Computed values

Ba2Mn2SbAsF2 (space group P4/nmm) by HSE06 hybrid DFT → computed minimum direct band gap 1.50 eV
ZnSnGeO5 (space group C2/c) by HSE06 hybrid DFT → computed minimum direct band gap 3.83 eV, theoretical density 5.38 g/cm³, energy relative to competing phases 36 meV/atom
LuScS3 (space group R3c) by HSE06 hybrid DFT → computed minimum direct band gap 3.14 eV
GeP2 (space group P-421m) by HSE06 hybrid DFT → computed minimum direct band gap 2.00 eV
LiMoAsO6 (space group R3) by HSE06 hybrid DFT → computed minimum direct band gap 3.67 eV
Li5NdB16O28 (space group P1) by r2SCAN meta-GGA (remark: 4f levels left out) → computed minimum direct band gap 5.43 eV
K2PdSeS (space group C2/m) by HSE06 hybrid DFT → computed minimum direct band gap 2.25 eV
LiHfNSe (space group Pmmn) by HSE06 hybrid DFT → computed minimum direct band gap 2.58 eV
hexagonal Li2O2 by HSE06 hybrid DFT → computed minimum direct band gap 4.44 eV [measured: optical gap 3.0 eV (powder, 295 K, UV/Vis diffuse reflectance)]
LiAlF4 (space group Imm2) by r2SCAN meta-GGA → computed minimum direct band gap 8.09 eV
Cd2(BF4)As (space group P212121) by HSE06 hybrid DFT → computed minimum direct band gap 2.92 eV
MoO3·2H2O (space group P1) by HSE06 hybrid DFT → computed minimum direct band gap 4.52 eV
MgAs2O6 (space group P-31m) by HSE06 hybrid DFT → computed minimum direct band gap 5.42 eV
SrMgSn2O6 (space group R3) by HSE06 hybrid DFT → computed minimum direct band gap 4.41 eV, theoretical density 5.83 g/cm³
LiGeCl3 (space group R-3) by HSE06 hybrid DFT → computed minimum direct band gap 4.98 eV
TiRuTe (space group F-43m) by HSE06 hybrid DFT → computed minimum direct band gap 1.96 eV
Cs2S2O5 (space group P21/m) by HSE06 hybrid DFT → computed minimum direct band gap 4.71 eV
CoMoN2 (space group R3m) by r2SCAN meta-GGA → computed minimum direct band gap 0.53 eV
TlSrCuI4 (space group Pnma) by r2SCAN+rVV10 → computed minimum direct band gap 2.68 eV
Na2LiAuSe2 (space group Ibam) by HSE06 hybrid DFT → computed minimum direct band gap 3.53 eV
PtHfSe2S2 (space group P-3m1) by HSE06 hybrid DFT → computed minimum direct band gap 1.80 eV
O1-NiO2 (space group P-3m1) by HSE06 hybrid DFT → computed minimum direct band gap 2.75 eV
LiBiTi2O6 (space group R3) by HSE06 hybrid DFT → computed minimum direct band gap 4.22 eV, theoretical density 5.93 g/cm³, energy relative to competing phases 62 meV/atom
YOBr (space group P4/nmm) by HSE06 hybrid DFT → computed minimum direct band gap 5.64 eV